Calculated properties

At the AM05 level, spodumene (AlLiO6Si2) shows a computed energy band gap of 5.55 eV.

According to HSE06, alpha-Zn3P2 in P42/nmc has a computed energy band gap of 1.15 eV. In the lab, it shows a band gap of 1.5 eV (tetragonal, direct).

At the evGW0 level, cubic AsGa (on the r2SCAN structure) shows a computed energy band gap of 1.54 eV. As measured, it has a band gap of 1.43 eV (sphalerite, at Γ).

At the r2SCAN level, rutile O2Ru shows a computed energy band gap of 0.00 eV. Experiment gives O2Ru (P42/mnm) a band gap of 0 eV (a metal, no gap).